MnP-type PdGe; DFT-r2SCAN; volume: 16.1 Å³/atom; vs experimental value: volume 15.75 Å³/atom (diffraction)